First-principles data

Ba$_2$Pb (20$\bar{1}$) surface in C2/m, No. 12 by r²SCAN -> surface energy σ 0.47 J/m2
Ni15Ge2O19 in P-31m by r²SCAN+U (remark: the magnetic order is undecided) -> largest local moment 1.67 Bohr magnetons, magnetization 0.18 T, energy of the lowest non-ferromagnetic order relative to the ferromagnetic state -87 meV per magnetic atom
LaNiAl$_2$ in Cmmm, No. 65 by PBEsol -> atomic volume 19.8 Å^3/atom
Lu$_7$BiMo$_4$O$_{24}$ in P1, No. 1 by r²SCAN+U -> net magnetic moment μ 0.00 Bohr magnetons per atom
Ru$_2$AlSi in Fm$\bar{3}$m, No. 225 by r²SCAN -> rigidity modulus 133 GPa, Young's modulus E 341 GPa
NbSI$_3$ in Pna2$_1$, No. 33 by r²SCAN+D4 -> formation energy -0.58 eV per atom
CuBe2BS4 in I-42m by r²SCAN -> atomic volume 14.3 Å^3/atom
MgTe in F-43m by HSE06 -> theoretical bandgap 3.27 eV; vs experiment: band gap 3.6 eV
Ta$_3$CN in R3m, No. 160 by PBEsol -> D$_{calc}$ 15.32 g/cc, E$_{compound}$ − E$_{competing}$ phases 103 meV per atom, N(E$_F$) 0.44 per eV per atom
Be$_4$B$_6$O$_{12}$S in I$\bar{4}$3m, No. 217 by r²SCAN -> r2SCAN high-frequency relative permittivity 3.05
ordered ZnI$_{2.5}$Cl$_{0.5}$ (101) surface in Pmma, No. 51 by r²SCAN (remark: may be polar) -> surface energy σ 0.08 J/m2
Hf2Zr3Ir3 in P63/mcm by PBEsol -> formation energy -0.75 eV per atom